DFT results

AlGaIn₂O₆ [No. 187] / r2SCAN meta-GGA / mass per unit volume 6.27 g/cm^3 / decomposition energy (negative if stable) 19 meV/atom / energy of cohesion 5.08 eV/atom
PbTlO₂Cl [No. 11] / HSE06 hybrid DFT / total magnetic moment per atom 0.0 μB/atom
γ′-Co₃Ta / DFT (PBE) / total magnetic moment per atom 0.0 μB/atom
TlFe2VS4 [Cm] / r2SCAN+rVV10 / total magnetic moment per atom 0.0 μB/atom
MoKRb₂F₆ [No. 225], gap: HSE06, wavelength: 589, thickness: 500 / an independent-particle absorption spectrum (r2SCAN, shifted to HSE06's gap) / Abbe number V_d 80.1
ReVCl₆ [No. 146] / r2SCAN+rVV10 / mass per unit volume 4.19 g/cm^3 / decomposition energy (negative if stable) 25 meV/atom / energy of cohesion 3.88 eV/atom
ScCeS₂ [No. 164] / DFT (PBE) / bulk modulus B 81 GPa
Mn₂Ca₃SrO₈ [No. 99] / r2SCAN+U / volume per atom 12 Å³/atom
Cd₂CaP₂ [No. 164] / r2SCAN meta-GGA / mass per unit volume 4.84 g/cm^3 / decomposition energy (negative if stable) -102 meV/atom / energy of cohesion 2.92 eV/atom [experiment: density = 4.87 g/cm³ (CaAl2Si2 type, X-ray density, X-ray diffraction)]
InO₃H₃ [No. 161], compare: structure / DFT (PBE) / equilibrium volume V_0 (GGA-PBE) 9.79 Å³/atom / PBE formation energy -1.194 eV/atom [experiment: InO3H3 (Im-3): formation enthalpy = -895 kJ/mol (298 K)]
ZrTi3Be2B2 [Pmm2] / r2SCAN meta-GGA / mass per unit volume 4.56 g/cm^3 / decomposition energy (negative if stable) 118 meV/atom / energy of cohesion 5.39 eV/atom / DOS(E_F) 0.38 per eV per atom
Ca₄PNCl₂ [No. 166] / evGW0 / calculated band gap E_g 2.4 eV
Zr₄Sb₂H [No. 107] / r2SCAN meta-GGA / volume per atom 20 Å³/atom
WCrGaO₆ [No. 60] / r2SCAN+U / volume per atom 10 Å³/atom
NaKO [No. 215] / r2SCANh / total magnetic moment per atom 0.0 μB/atom
BaCsF₃ [No. 62] / G0W0@r2SCAN / minimum direct band gap E_g (G0W0 on r2SCAN) 9.48 eV / minimum direct gap minus fundamental gap from G0W0 on top of r2SCAN 0.00 eV
Eu₄CaN₃ [No. 160] / r2SCAN+U / E(trivalent) − E(divalent) 0.12 eV per ion / volume contraction on going from the divalent to the trivalent state 12.2 %
PdBaS₂ [No. 63] / r2SCAN meta-GGA / volume per atom 26 Å³/atom
alpha-CdP₂O₆ / r2SCAN+rVV10 / volume per atom 13 Å³/atom [experiment: volume = 12.86 Å³/atom (diffraction)]
PaRu2Al [Fm-3m] / r2SCAN meta-GGA / E_f -0.6 eV/atom
Zn₂CuMnSb₂ [No. 115] / r2SCAN meta-GGA / total magnetic moment per atom 0.0 μB/atom
MnRbCl₃ [No. 182] / r2SCAN+U / E_f -1.9 eV/atom [experiment: MnRbCl3 (hexagonal, hexagonal BaTiO3 type, P63/mmc): formation enthalpy = -224.7 kcal/mol (298 K, solution calorimetry)]
Ni₃SrO₆ [No. 12] / r2SCAN+rVV10 / calculated band gap E_g 0.6 eV
RhTaB [No. 62] / DFT (PBE) / total magnetic moment per atom 0.0 μB/atom
TbMgIn [P-62m] / DFT (PBE) / mass per unit volume 6.39 g/cm^3 / decomposition energy (negative if stable) -84 meV/atom / DOS(E_F) 0.16 per eV per atom
Mn3F8 [P2] / r2SCAN+U / E_f -2.8 eV/atom
CaTl₂O₄ [No. 63] / HSE06 hybrid DFT / calculated band gap E_g 1.0 eV
CdFe2F6 [C2/c] / r2SCAN meta-GGA / total magnetic moment per atom 0.0 μB/atom
CuNa₄Cs [No. 140] / r2SCAN meta-GGA / total magnetic moment per atom 0.0 μB/atom
KGa [Pnma] / r2SCAN meta-GGA / mass per unit volume 2.52 g/cm^3 / decomposition energy (negative if stable) 74 meV/atom / energy of cohesion 1.96 eV/atom / DOS(E_F) 0.27 per eV per atom
Na₂K₄TeO₆ [No. 14] / r2SCAN meta-GGA / r2SCAN-calculated ε_inf 2.84
chalcopyrite SnZnN₂ [No. 122] / r2SCAN meta-GGA / mass per unit volume 6.52 g/cm^3 / decomposition energy (negative if stable) 7 meV/atom